Computed values

With a learned potential, harmonic, on a structure that the potential relaxed and DFT didn't, we obtain for Li$_2$BeF$_4$ in Cmcm a lowest optical phonon at Γ (negative if imaginary) by a learned potential of 105 cm⁻¹, a highest phonon at Γ without the LO shift by a learned potential of 934 cm⁻¹, a lowest phonon among the waves that double the cell (negative if imaginary) by a learned potential of 70 cm⁻¹, a most imaginary phonon (negative, or 0 if there is none) by a learned potential of 0 cm⁻¹, a top of the phonon spectrum by a learned potential of 986 cm⁻¹ and a mean phonon frequency by a learned potential of 389 cm⁻¹. With a learned potential, harmonic, on a structure that the potential relaxed and DFT didn't, we obtain for LaIn$_7$P$_8$S$_{32}$ in I$\bar{4}$ a lowest optical phonon at Γ (negative if imaginary) by a learned potential of -17 cm⁻¹, a highest phonon at Γ without the LO shift by a learned potential of 611 cm⁻¹, a lowest phonon among the waves that double the cell (negative if imaginary) by a learned potential of -21 cm⁻¹, a most imaginary phonon (negative, or 0 if there is none) by a learned potential of -21 cm⁻¹ and a top of the phonon spectrum by a learned potential of 611 cm⁻¹. Calculations on Sc$_3$Mg$_2$In in P$\bar{3}$m1 (element: Mg) with a learned potential, harmonic, on a structure that the potential relaxed and DFT didn't yield a lowest optical phonon at Γ (negative if imaginary) by a learned potential of 98 cm⁻¹, a highest phonon at Γ without the LO shift by a learned potential of 268 cm⁻¹, a lowest phonon among the waves that double the cell (negative if imaginary) by a learned potential of 52 cm⁻¹, a most imaginary phonon (negative, or 0 if there is none) by a learned potential of 0 cm⁻¹, a top of the phonon spectrum by a learned potential of 286 cm⁻¹ and a mean phonon frequency by a learned potential of 174 cm⁻¹. With a learned potential, harmonic, on a structure that the potential relaxed and DFT didn't, we obtain for Ta2Be2Ge in P4/mbm (element: Ge) a lowest optical phonon at Γ (negative if imaginary) by a learned potential of -47 cm⁻¹, a highest phonon at Γ without the LO shift by a learned potential of 744 cm⁻¹, a lowest phonon among the waves that double the cell (negative if imaginary) by a learned potential of 37 cm⁻¹, a most imaginary phonon (negative, or 0 if there is none) by a learned potential of -47 cm⁻¹ and a top of the phonon spectrum by a learned potential of 744 cm⁻¹. With a learned potential, harmonic, on a structure that the potential relaxed and DFT didn't, we obtain for RbBiO$_3$ in Pm$\bar{3}$m a lowest optical phonon at Γ (negative if imaginary) by a learned potential of 119 cm⁻¹, a highest phonon at Γ without the LO shift by a learned potential of 545 cm⁻¹, a lowest phonon among the waves that double the cell (negative if imaginary) by a learned potential of 49 cm⁻¹, a most imaginary phonon (negative, or 0 if there is none) by a learned potential of 0 cm⁻¹, a top of the phonon spectrum by a learned potential of 685 cm⁻¹ and a mean phonon frequency by a learned potential of 236 cm⁻¹. With a learned potential, harmonic, on a structure that the potential relaxed and DFT didn't, we obtain for CsAsF4 in P21 a lowest optical phonon at Γ (negative if imaginary) by a learned potential of 21 cm⁻¹, a highest phonon at Γ without the LO shift by a learned potential of 658 cm⁻¹, a lowest phonon among the waves that double the cell (negative if imaginary) by a learned potential of -19 cm⁻¹, a most imaginary phonon (negative, or 0 if there is none) by a learned potential of -19 cm⁻¹ and a top of the phonon spectrum by a learned potential of 679 cm⁻¹. With a learned potential, harmonic, on a structure that the potential relaxed and DFT didn't, we obtain for SrHg$_2$ZnTe$_4$ in I$\bar{4}$2m (element: Sr) a lowest optical phonon at Γ (negative if imaginary) by a learned potential of 15 cm⁻¹, a highest phonon at Γ without the LO shift by a learned potential of 184 cm⁻¹, a lowest phonon among the waves that double the cell (negative if imaginary) by a learned potential of -13 cm⁻¹, a most imaginary phonon (negative, or 0 if there is none) by a learned potential of -14 cm⁻¹ and a top of the phonon spectrum by a learned potential of 194 cm⁻¹. With PET-MAD, harmonic (on a structure that the potential relaxed and DFT didn't), we obtain for SrAgIn3 in I4mm (element: Sr) a lowest optical phonon at Γ (negative if imaginary) by a learned potential of 54 cm⁻¹, a highest phonon at Γ without the LO shift by a learned potential of 173 cm⁻¹, a lowest phonon among the waves that double the cell (negative if imaginary) by a learned potential of 35 cm⁻¹, a most imaginary phonon (negative, or 0 if there is none) by a learned potential of 0 cm⁻¹, a top of the phonon spectrum by a learned potential of 180 cm⁻¹ and a mean phonon frequency by a learned potential of 94 cm⁻¹. With a learned potential, harmonic, on a structure that the potential relaxed and DFT didn't, we obtain for NaAlSi3O8 in P3 (element: Na) a lowest optical phonon at Γ (negative if imaginary) by a learned potential of 92 cm⁻¹, a highest phonon at Γ without the LO shift by a learned potential of 1250 cm⁻¹, a lowest phonon among the waves that double the cell (negative if imaginary) by a learned potential of -25 cm⁻¹, a most imaginary phonon (negative, or 0 if there is none) by a learned potential of -25 cm⁻¹ and a top of the phonon spectrum by a learned potential of 1330 cm⁻¹. With a learned potential, harmonic, on a structure that the potential relaxed and DFT didn't, we obtain for BaSbO$_3$ in R$\bar{3}$ a lowest optical phonon at Γ (negative if imaginary) by a learned potential of 24 cm⁻¹, a highest phonon at Γ without the LO shift by a learned potential of 646 cm⁻¹, a lowest phonon among the waves that double the cell (negative if imaginary) by a learned potential of -94 cm⁻¹, a most imaginary phonon (negative, or 0 if there is none) by a learned potential of -94 cm⁻¹ and a top of the phonon spectrum by a learned potential of 664 cm⁻¹. In the lab, BaSbO3 (breathing-distorted cubic perovskite, Fm-3m) shows a highest zone-centre phonon of 672 cm⁻¹ (powder, Raman scattering). Calculations on Li3NiNCl in Imm2 with PET-OMat, harmonic (on a structure that the potential relaxed and DFT didn't) yield a lowest optical phonon at Γ (negative if imaginary) by a learned potential of 82 cm⁻¹, a highest phonon at Γ without the LO shift by a learned potential of 911 cm⁻¹, a lowest phonon among the waves that double the cell (negative if imaginary) by a learned potential of 32 cm⁻¹, a most imaginary phonon (negative, or 0 if there is none) by a learned potential of 0 cm⁻¹, a top of the phonon spectrum by a learned potential of 938 cm⁻¹ and a mean phonon frequency by a learned potential of 312 cm⁻¹. With a learned potential, harmonic, on a structure that the potential relaxed and DFT didn't, we obtain for AgLaTe2 in P-421m a lowest optical phonon at Γ (negative if imaginary) by a learned potential of 39 cm⁻¹, a highest phonon at Γ without the LO shift by a learned potential of 157 cm⁻¹, a lowest phonon among the waves that double the cell (negative if imaginary) by a learned potential of 13 cm⁻¹, a most imaginary phonon (negative, or 0 if there is none) by a learned potential of 0 cm⁻¹, a top of the phonon spectrum by a learned potential of 181 cm⁻¹ and a mean phonon frequency by a learned potential of 89 cm⁻¹. With a learned potential, harmonic, on a structure that the potential relaxed and DFT didn't, we obtain for ScPd$_2$In in Fm$\bar{3}$m a lowest optical phonon at Γ (negative if imaginary) by a learned potential of 99 cm⁻¹, a highest phonon at Γ without the LO shift by a learned potential of 225 cm⁻¹, a lowest phonon among the waves that double the cell (negative if imaginary) by a learned potential of 66 cm⁻¹, a most imaginary phonon (negative, or 0 if there is none) by a learned potential of 0 cm⁻¹, a top of the phonon spectrum by a learned potential of 241 cm⁻¹ and a mean phonon frequency by a learned potential of 135 cm⁻¹. Calculations on CuAuBr$_4$ in P4$_2$/m with PET-MAD, harmonic (on a structure that the potential relaxed and DFT didn't) yield a lowest optical phonon at Γ (negative if imaginary) by a learned potential of 24 cm⁻¹, a highest phonon at Γ without the LO shift by a learned potential of 226 cm⁻¹, a lowest phonon among the waves that double the cell (negative if imaginary) by a learned potential of 9 cm⁻¹, a most imaginary phonon (negative, or 0 if there is none) by a learned potential of 0 cm⁻¹, a top of the phonon spectrum by a learned potential of 226 cm⁻¹ and a mean phonon frequency by a learned potential of 114 cm⁻¹. Calculations on YNiPdAl3 in P-6m2 (element: Y) with a learned potential, harmonic, on a structure that the potential relaxed and DFT didn't yield a lowest optical phonon at Γ (negative if imaginary) by a learned potential of 131 cm⁻¹, a highest phonon at Γ without the LO shift by a learned potential of 472 cm⁻¹, a lowest phonon among the waves that double the cell (negative if imaginary) by a learned potential of 86 cm⁻¹, a most imaginary phonon (negative, or 0 if there is none) by a learned potential of 0 cm⁻¹, a top of the phonon spectrum by a learned potential of 480 cm⁻¹ and a mean phonon frequency by a learned potential of 204 cm⁻¹. Calculations on Bi$_2$SnTe$_2$F in P$\bar{3}$m1 with a learned potential, harmonic, on a structure that the potential relaxed and DFT didn't yield a lowest optical phonon at Γ (negative if imaginary) by a learned potential of -95 cm⁻¹, a highest phonon at Γ without the LO shift by a learned potential of 202 cm⁻¹, a lowest phonon among the waves that double the cell (negative if imaginary) by a learned potential of -122 cm⁻¹, a most imaginary phonon (negative, or 0 if there is none) by a learned potential of -131 cm⁻¹ and a top of the phonon spectrum by a learned potential of 204 cm⁻¹. With a learned potential, harmonic, on a structure that the potential relaxed and DFT didn't, we obtain for RbKSiO3 in P21 a lowest optical phonon at Γ (negative if imaginary) by a learned potential of 37 cm⁻¹, a highest phonon at Γ without the LO shift by a learned potential of 1009 cm⁻¹, a lowest phonon among the waves that double the cell (negative if imaginary) by a learned potential of 18 cm⁻¹, a most imaginary phonon (negative, or 0 if there is none) by a learned potential of -15 cm⁻¹ and a top of the phonon spectrum by a learned potential of 1079 cm⁻¹. Calculations on NaBF$_4$ in Pmn2$_1$ with a learned potential, harmonic, on a structure that the potential relaxed and DFT didn't yield a lowest optical phonon at Γ (negative if imaginary) by a learned potential of 66 cm⁻¹, a highest phonon at Γ without the LO shift by a learned potential of 1122 cm⁻¹, a lowest phonon among the waves that double the cell (negative if imaginary) by a learned potential of 27 cm⁻¹, a most imaginary phonon (negative, or 0 if there is none) by a learned potential of 0 cm⁻¹, a top of the phonon spectrum by a learned potential of 1224 cm⁻¹ and a mean phonon frequency by a learned potential of 421 cm⁻¹. With a learned potential, harmonic, on a structure that the potential relaxed and DFT didn't, we obtain for CsYCN$_2$F$_2$ in Pnma a lowest optical phonon at Γ (negative if imaginary) by a learned potential of 19 cm⁻¹, a highest phonon at Γ without the LO shift by a learned potential of 2200 cm⁻¹, a lowest phonon among the waves that double the cell (negative if imaginary) by a learned potential of 4 cm⁻¹, a most imaginary phonon (negative, or 0 if there is none) by a learned potential of 0 cm⁻¹, a top of the phonon spectrum by a learned potential of 2202 cm⁻¹ and a mean phonon frequency by a learned potential of 376 cm⁻¹. Calculations on Ca$_3$In$_2$P$_4$ in Pnnm with a learned potential, harmonic, on a structure that the potential relaxed and DFT didn't yield a lowest optical phonon at Γ (negative if imaginary) by a learned potential of 45 cm⁻¹, a highest phonon at Γ without the LO shift by a learned potential of 345 cm⁻¹, a lowest phonon among the waves that double the cell (negative if imaginary) by a learned potential of 29 cm⁻¹, a most imaginary phonon (negative, or 0 if there is none) by a learned potential of 0 cm⁻¹, a top of the phonon spectrum by a learned potential of 362 cm⁻¹ and a mean phonon frequency by a learned potential of 195 cm⁻¹. Calculations on CsLiON$_3$H in Pnma with a learned potential, harmonic, on a structure that the potential relaxed and DFT didn't yield a lowest optical phonon at Γ (negative if imaginary) by a learned potential of -25 cm⁻¹, a highest phonon at Γ without the LO shift by a learned potential of 3840 cm⁻¹, a lowest phonon among the waves that double the cell (negative if imaginary) by a learned potential of -22 cm⁻¹, a most imaginary phonon (negative, or 0 if there is none) by a learned potential of -25 cm⁻¹ and a top of the phonon spectrum by a learned potential of 3840 cm⁻¹. With PET-OMat, harmonic (on a structure that the potential relaxed and DFT didn't), we obtain for LaCo$_2$H$_6$ in P6/mmm (element: H) a lowest optical phonon at Γ (negative if imaginary) by a learned potential of 128 cm⁻¹, a highest phonon at Γ without the LO shift by a learned potential of 1415 cm⁻¹, a lowest phonon among the waves that double the cell (negative if imaginary) by a learned potential of 92 cm⁻¹, a most imaginary phonon (negative, or 0 if there is none) by a learned potential of 0 cm⁻¹, a top of the phonon spectrum by a learned potential of 1415 cm⁻¹ and a mean phonon frequency by a learned potential of 789 cm⁻¹. With PET-MAD, harmonic (on a structure that the potential relaxed and DFT didn't), we obtain for SrGa2Te4 in I422 (element: Sr) a lowest optical phonon at Γ (negative if imaginary) by a learned potential of 45 cm⁻¹, a highest phonon at Γ without the LO shift by a learned potential of 233 cm⁻¹, a lowest phonon among the waves that double the cell (negative if imaginary) by a learned potential of 33 cm⁻¹, a most imaginary phonon (negative, or 0 if there is none) by a learned potential of 0 cm⁻¹, a top of the phonon spectrum by a learned potential of 237 cm⁻¹ and a mean phonon frequency by a learned potential of 113 cm⁻¹. Calculations on Ni$_3$CdZn$_2$ in P4/mmm with a learned potential, harmonic, on a structure that the potential relaxed and DFT didn't yield a lowest optical phonon at Γ (negative if imaginary) by a learned potential of 101 cm⁻¹, a highest phonon at Γ without the LO shift by a learned potential of 245 cm⁻¹, a lowest phonon among the waves that double the cell (negative if imaginary) by a learned potential of 35 cm⁻¹, a most imaginary phonon (negative, or 0 if there is none) by a learned potential of 0 cm⁻¹, a top of the phonon spectrum by a learned potential of 267 cm⁻¹ and a mean phonon frequency by a learned potential of 168 cm⁻¹.